orthorhombic ordered CsPbCl1.5Br1.5 (#47) was studied in PBEsol, where its average volume per atom equals 38.0 Å3/atom.

Experimentally, O4TaY (P2/c) has a volume of 12.22 Å³/atom (diffraction). tetragonal O4TaY (#115) was studied in PW91, where its average volume per atom equals 11.6 Å3/atom.